## Rb<sub>2</sub>Se<sub>5</sub> (space group C2/m, No. 12)
HSE06 results
mass density: 4.161 g/cm^3
mean distance to the closest neighbouring atom: 2.721 Å
lattice parameter along the a axis: 11.15 Å
cell length b: 8.617 Å
cell parameter along the c axis: 5.169 Å
β (conventional cell): 114.6 deg

## La<sub>2</sub>Pd<sub>4</sub>Pt<sub>2</sub>Ga (space group C2/m, No. 12)
PBEsol results
average volume per atom: 18.5 A^3/atom

## Ca<sub>2</sub>H<sub>3</sub>Br (space group P-3m1, No. 164), -0.8% [0001] uniaxial strain
HSE06 results
computed smallest direct gap: 2.833 eV
energy difference ΔE with respect to the unstrained lattice: 0.289 meV atom⁻¹
uniaxial stress (+ tensile, − compressive): -0.645 GPa

## InGa<sub>3</sub>Al<sub>4</sub>As<sub>8</sub> (space group C2, No. 5), at 4.5 gigapascals
HSE06 results
computed electronic band gap: 1.81 eV

## Nb<sub>3</sub>MoCo<sub>3</sub>Al (space group P-6m2, No. 187)
PET-OMat-S (machine-learned potential) results
elastic stiffness constant C<sub>11</sub>: -442.3 GPa
elastic stiffness constant C<sub>12</sub>: 796.0 GPa
elastic stiffness constant C<sub>13</sub>: 147.8 GPa
elastic stiffness constant C<sub>33</sub>: 266.1 GPa
elastic stiffness constant C<sub>44</sub>: 15.58 GPa

## Cs3Rb2CuBiSb (space group R3m)
HSE06 results
average volume per atom: 44.1 A^3/atom

## Li3N (space group P6/mmm), +2% biaxial strain in the (0001) plane
PBEsol results
remark: doubtful
static dielectric constant κ: 11.8
experiment: unstrained Li3N (P6/mmm): static permittivity 6 (along c, infrared reflectivity)

## KAg3ZrSe2S2 (space group Cmm2), +1% biaxial strain in the (001) plane
HSE06 results
maximum first-shell bond length around selenium: 2.760 Å
out-of-plane strain ε<sub>⊥</sub> for the (001) orientation: -0.727 %

## C<sub>4</sub>H<sub>12</sub>Br<sub>4</sub>CuN<sub>2</sub> (space group C2/c, No. 15), at 6 gigapascals
HSE06+D3 results
computed electronic band gap: 1.94 eV

## SrReTeO<sub>6</sub> (space group P312, No. 149)
PBEsol+SOC results
average DOS within approximately ±0.2 eV of the Fermi level: 0.427 states/eV per atom
maximum spin magnetic moment on a single atom: 0.716 μB
max. abs. orbital moment on a single atom: 0.157 μB

## Nb2PtAg3 (space group Pmm2)
OFR2 results
computed electronic band gap: 0.00 eV

## Hf2Zr2C2SeS (space group P-6m2), P-6m2 order with 37% unlike pairs
PBEsol results
average volume per atom: 15.2 A^3/atom